Computed values

r2SCAN meta-GGA run on rutile-type iridium oxide finished: shear modulus = 109 GPa, Young's modulus = 290 GPa
r2SCAN+U run on Rh2Ni17O20 (P1) finished: formation energy = -1.16 eV per atom
DD-RSH-CAM with spin-orbit coupling run on TaAlN2 (P63/mmc) finished: calculated excess of the least direct gap over the band gap by DD-RSH-CAM = 0.42 eV
r2SCAN meta-GGA run on W2TaC (P4/nmm) finished: density = 16.99 g/cm³, energy above competing phases = 59 meV/atom, cohesive energy = 8.16 eV/atom, states at Fermi level = 0.48 per eV per atom
r2SCAN meta-GGA run on HfCaN2 (I41/amd) finished: density = 7.97 g/cm³, energy above competing phases = 114 meV/atom, cohesive energy = 6.24 eV/atom
r2SCAN meta-GGA run on Si5As6O25 (P-1), V_O⁰, O-rich limit finished: formation energy = 1.43 eV
r2SCAN meta-GGA run on MgGeO3 (magnesium metagermanate) (C2/m) finished: net magnetic moment = 0.00 μB per atom
r2SCAN meta-GGA run on Zn2InGaAl2Sn2N8 (Pc) finished: electronic permittivity by r2SCAN = 5.84
r2SCAN meta-GGA run on BeNi2Co3Ge3 (11-20) surface (P63/mcm) finished: work function = 4.87 eV
r2SCAN meta-GGA run on Bi3AsO6 (P21) finished: density = 7.92 g/cm³, energy above competing phases = 21 meV/atom, cohesive energy = 3.94 eV/atom
r2SCAN meta-GGA run on CaPtSn (Pnma), interstitial H finished: binding energy of one added H atom = 0.15 eV, volume that one added H atom takes up = 1.9 Å³, change of the cell's net moment with one H atom added = 0.00 μB
r2SCAN meta-GGA run on ZnNiSb (100) surface (F-43m), treated as non-magnetic finished: work function = 4.33 eV
HSE06 hybrid DFT run on NiWO4 (nickel tungstate) (P2/c) finished: formation energy = -1.96 eV per atom [experimental value: formation enthalpy = -1127 kJ/mol, or -1.947 eV/atom]
r2SCAN+U run on WSc2O6 (P42/mnm) finished: net magnetic moment = 0.00 μB per atom
r2SCAN meta-GGA run on Nb3V5O20 (P4) finished: electronic permittivity by r2SCAN = 5.34
r2SCAN+rVV10 run on Sc5Te4Se4 (001) surface (C2/m) finished: surface energy = 0.17 J/m²
HSE06 hybrid DFT run on CdLi2SiSe4 (P21) finished: calculated band gap = 3.41 eV
r2SCAN meta-GGA run on Be2CuPt (010) surface (P21) finished: surface energy = 1.72 J/m²
r2SCAN meta-GGA run on Cu5Sb4Te5 (100) surface (Imm2) finished: surface energy = 0.23 J/m²
r2SCAN meta-GGA run on NpSrO4 (Cmmm) finished: density = 6.66 g/cm³, energy above competing phases = 99 meV/atom, cohesive energy = 6.10 eV/atom
HSE06 hybrid DFT run on LiRbO (Pnma) finished: volume = 17.9 Å³ per atom [experimental value: volume = 17.11 Å³/atom (diffraction)]
r2SCAN+U run on TiPtCl6 (Fdd2) finished: shear modulus = 4 GPa, Young's modulus = 10 GPa
r2SCAN meta-GGA run on Ta7Sb2Se (Pmm2) finished: shear modulus = 51 GPa, Young's modulus = 122 GPa
r2SCAN+U run on Ir4Cu4BiBa7O24 (Pc) finished: shear modulus = 53 GPa, Young's modulus = 138 GPa